Calculated properties

According to GGA-PBEsol, Pb2SnSe3 (Pmmm, orthorhombic) has a cell length a of 3.672 Å, a unit-cell parameter b of 7.352 Å, a cell parameter along the c axis of 11.03 Å, a density ρ of 8.587 g cm⁻³, a mean nearest-neighbour distance of 3.159 Å and a smallest first-neighbour distance of lead of 3.166 Å.

According to GGA-PBEsol, MnVAsP (P3m1, trigonal) (at 1.5 GPa) has a volume strain ε_V of -1.087 %.

At the GGA-PBE level, LaYSc2O6 (Pm) (at 1.5 GPa) shows a distance from scandium to the furthest atom in its first coordination sphere of 2.369 Å and a volume strain ε_V of -1.210 %.

According to PET-OMat-S+D3(BJ) (machine-learned potential), ordered YSc0.5Al0.5N2 (R3m, rhombohedral) has a ΔE_f of -1.70 eV atom⁻¹.

At the GGA-PBE level, ordered Si0.5Ge0.5 (P63/mmc, hexagonal) shows an average volume per atom of 18.3 Å3/atom.

According to PET-OMat-S (machine-learned potential), Mn2Co4SnSb (R-3m) (remark: without LO-TO splitting) has a highest optical phonon frequency at Γ of 242 cm-1.

At the GGA-PBE level, ordered Hf0.5Ti0.5O2 (Pc, monoclinic) (keeping the HfZrO4 lattice) shows a hole effective mass (harmonic mean over directions) of 1.214 m0.

According to PET-OMAD-S (machine-learned potential), MoAg (Cmmm) has a bulk modulus B_0 of 194 GPa.

At the PET-OMat-S (machine-learned potential) level, PtAgCuAl (Pmmm) shows an average volume per atom of 14.7 Å3/atom.

According to GLLB-SC, GeBi3SbTe7 (P3m1, trigonal) ((0001) biaxial strain, ε = -1.2%) has a m_e* of 0.16 m0.

According to r²SCAN, PtNi (R-3m, rhombohedral) has a magnetic moment of 0.54 μ_B/atom. When Ni0.5Pt0.5 (alloy, Fm-3m) is measured, the saturation moment per atom is 0.22 μB (average moment per atom).

At the GGA-PBEsol level, a sheet of BiSbTe3 (remark: without LO-TO splitting) shows a highest optical phonon frequency at Γ of 170 cm-1.

At the GGA-PBEsol level, PtNi3Al4 (R3, rhombohedral) shows a density ρ of 7.815 g cm⁻³, a mean nearest-neighbour distance of 2.426 Å, a cell length a of 6.590 Å, a cell parameter along the c axis of 8.120 Å and a mean bond length between the Al site and its 13 nearest neighbours of 2.680 Å.

At the GGA-PBEsol level, MoTe2 (Pa-3) shows a magnetic moment of 0.67 μ_B/atom.

At the GGA-PBEsol level, In2GaN3 (P3m1, trigonal) shows a Hill-averaged shear modulus G_H of 60.87 GPa, an isotropic Young's modulus in the Voigt–Reuss–Hill (VRH) scheme of 160.3 GPa, an elastic tensor component C11 of 239.2 GPa, an elastic tensor component C12 of 100.3 GPa, an elastic tensor component C13 of 85.97 GPa and an elastic tensor component C33 of 291.2 GPa.

At the GGA-PBEsol level, Y2O3 (P21/m, monoclinic) ((010) biaxial strain, ε = -0.75%) shows a calculated minimum direct band gap of 2.735 eV. In experiments on unstrained Y2O3 (Ia-3), the band gap is 5.6 eV (approximate value).

According to GW (G0W0@PBEsol), W2SeTe3 (P3m1) (+1.2% biaxial strain in the (0001) plane) has a calculated energy band gap of 0.84 eV.

According to MACE-MPA-0 (machine-learned potential), SiO2 (Pna21, orthorhombic) (+1.6% axial strain along [001] at fixed cross-section) has a total energy per atom referenced to zero strain of 0.803 meV atom⁻¹ and a uniaxial stress (tension positive) of 1.019 GPa.

According to GGA-PBE, PtPb3Se3Te (P4/mmm, tetragonal) has a density of states within about 0.2 eV of the Fermi energy of 0.329 states/eV per atom.

At the GGA-PBEsol level, Gd2O2Te (I4/mmm, tetragonal) shows a largest single-site spin moment (m_max) of 6.890 Bohr magnetons.

According to GGA-PBE, HfN (P63/mmc, hexagonal) has an average volume per atom of 11.7 Å3/atom. Experiment gives HfN (Fm-3m) a volume of 11.53 Å³/atom (diffraction).

At the GW (G0W0@PBE) level, ordered Hf0.5Zr0.5O2 (P-4m2, tetragonal) ((110) biaxial strain, ε = +1%) shows a calculated energy band gap of 5.80 eV.

According to HSEsol, c-In2O3 has a calculated minimum direct band gap of 2.482 eV. In experiments on it, the band gap is 2.8 eV (cubic, direct).

At the GGA-PBE level, RuCuAl (F-43m, cubic) ((111) biaxial strain, ε = -1.5%) shows a lowest optical phonon frequency at Γ (imaginary shown as negative) of 209.7 cm-1.